Calculated properties

trigonal GaAl$_3$N$_4$ in P3m1, ε_[0001] = +1.5%, uniaxial; mBJ; calculated direct gap E$_g$,dir 4.252 eV [experiment: Al0.75Ga0.25N (alloy, wurtzite, P63mc): band gap 5.25 eV (film, 300 K, deep-UV photoluminescence)]
orthorhombic TaGeSi in Fdd2; GAM (remark: doubtful: it relaxed to a cell whose proportions differ from the given one's by over 8%); ΔH$_f$ -0.64 eV atom⁻¹
tetragonal V$_2$MoAu in P4/mmm, fixed Ti$_2$MoAu cell; mBEEF; electronic DOS in a window of about ±0.2 eV centered on the Fermi energy 1.181 states/eV per atom; mean magnitude of the group velocity on the Fermi surface 2.486 10⁵ m/s
monoclinic Hg3SSeTe in Cm, No. 8; Stillinger-Weber (force field) (remark: without LO-TO splitting); highest phonon wavenumber at q = 0 (without LO–TO splitting) 332 cm⁻¹